| crystal | space group | system | functional | result | experiment |
|---|---|---|---|---|---|
| LaBi$_{2}$ScO$_{6}$ | P$\bar{1}$ | - | r2SCAN+rVV10 | atomic volume 15.7 Å3/atom | - |
| LaMgGaTe$_{4}$ | Ama2 | - | r2SCAN+rVV10 | rigidity modulus 21 GPa; tensile modulus 52 GPa | - |
| Ca$_{2}$MgCdAs$_{2}$I$_{2}$ | P3m1 | light: 450, lifetime: 1, gap: HSE06, bands: semilocal | a photovoltaic cell's simulation (drift-diffusion, with HSE06's gap and AMSET on r2SCAN's bands) | optical-to-electrical conversion efficiency under 450 nm laser irradiation 45.4 %; PV cell open circuit voltage under laser light (λ = 450 nm) 1.47 V; I$_{sc}$ per watt of incident laser power at 450 nm 357 mA/W; FF under 450 nm laser irradiation 86 % | - |
| ZrSeF$_{2}$ | Pnma | - | r2SCAN+rVV10 | atomic volume 17.8 Å3/atom | - |
| Zn$_{2}$FeScO$_{5}$ | Pmc2$_{1}$ | - | r2SCAN+U | mass density 4.97 g/cc | - |
| AuZn$_{2}$ | P6$_{2}$22 | - | the learned potential PET-MAD, at its own relaxed structure and not DFT's | V$_{0}$ (MLIP-relaxed structure) 15.42 Å3/atom; ML-potential energy of formation for structures optimised with the same potential -0.181 eV per atom; ΔE$_{MLIP}$ vs. competing phases (all phases MLIP-relaxed) 30 meV atom⁻¹ | - |
| Pb$_{2}$CuSi$_{2}$O$_{7}$Cl | P4bm | - | HSE | net magnetic moment μ 0.00 Bohr magnetons per atom | - |
| VOF (vanadium(III) oxyfluoride) | P2$_{1}$ | - | derived from the RPA on the spins' coupling (on r2SCAN+U's orbitals) | E$_{FM}$ − E$_{AFM}$ for the lowest antiparallel configuration (RPA) 68 meV per magnetic atom | - |
| copper metaborate B2CuO4 | - | u: 8.4, double counting: following, bands: pbesol, kelvin: 600 | PBEsol+DMFT at 600 K with U = 8.4 eV, paramagnetic | maximum single-axis long-lived local moment of the paramagnetic phase from DMFT 0.87 Bohr magnetons; largest instantaneous local magnetic moment along one axis from DMFT 0.94 Bohr magnetons | - |
| Ag5(HF2)2F8 | C2/m | - | r²SCAN | formation energy from the elements -1.35 eV per atom | - |
| Co$_{2}$Mo$_{2}$Te$_{2}$O$_{13}$ | P1 | - | r2SCAN+U+rVV10 | atomic volume 15.6 Å3/atom | - |
| ZnV$_{2}$O$_{6}$ (zinc metavanadate) | Pbcn | - | r2SCAN+rVV10 | atomic volume 9.9 Å3/atom | ZnV2O6 (C2): volume 11.07 Å³/atom (diffraction) |
| P$_{2}$SeS$_{4}$ | C2/c | - | r²SCAN | mass density 2.36 g/cc; energy relative to the most stable decomposition products 25 meV atom⁻¹; atomisation energy per atom 3.19 eV per atom | - |
| MnFeF$_{5}$ | P2$_{1}$/c | - | HSE | formation energy from the elements -2.77 eV per atom | - |
| Re$_{3}$C | R$\bar{3}$m | - | r²SCAN | net magnetic moment μ 0.00 Bohr magnetons per atom | - |
| Rb$_{2}$GeF$_{6}$ (rubidium hexafluorogermanate) | Immm | - | r²SCAN | mass density 3.63 g/cc; energy relative to the most stable decomposition products 140 meV atom⁻¹; atomisation energy per atom 4.05 eV per atom | - |
| Sr$_{3}$PbSe$_{4}$ | Pm$\bar{3}$m | - | r2SCAN+rVV10 | mass density 5.43 g/cc; energy relative to the most stable decomposition products -1 meV atom⁻¹; atomisation energy per atom 4.43 eV per atom | - |
| FeVSiO$_{5}$ | P4$_{1}$22 | - | r2SCAN+U | mass density 3.97 g/cc | - |
| SrCaHf$_{2}$O$_{6}$ | Pmn2$_{1}$ | - | r²SCAN | net magnetic moment μ 0.00 Bohr magnetons per atom | - |
| Mn2CuAl | Fm-3m | double counting: fixed, kelvin: 600 | r2SCAN+DMFT at 600 K with a fixed double counting | minimum of the magnetic-ion character at the VBM and at the CBM (DMFT, 0 if gapless or if the gap is set by a wide band) 0.00 % | - |
| Cu2MgSiTe4 | I-42m | - | r²SCAN | mass density 5.15 g/cc; energy relative to the most stable decomposition products 24 meV atom⁻¹; atomisation energy per atom 3.25 eV per atom | - |
| CoSc2S4 | Fd-3m | - | r²SCAN | mass density 3.23 g/cc; energy relative to the most stable decomposition products 30 meV atom⁻¹; atomisation energy per atom 5.20 eV per atom | - |
| Fe$_{2}$GeAs$_{3}$ | P2$_{1}$ | - | r²SCAN | atomic volume 15.5 Å3/atom | - |
| Zn$_{2}$AlO$_{2}$(AsO$_{4}$) | Aem2 | - | r2SCAN+rVV10 | net magnetic moment μ 0.00 Bohr magnetons per atom | - |